Computed values

With DFT-r2SCAN, we obtain for hexagonal InGaO3 (no spin) a volume of 11.5 Å³ per atom. Experiment gives InGaO3 (P63/mmc) a volume of 11.42 Å³/atom (diffraction).
With DFT-r2SCAN, we obtain for Gd3Pd4Si4 [Immm] a largest atomic moment of 7.11 μB, a magnetisation of 0.00 T, a size of the spin polarisation at Fermi level of 0.00 % and a lead of parallel spins over the best other order of -7 meV per magnetic atom.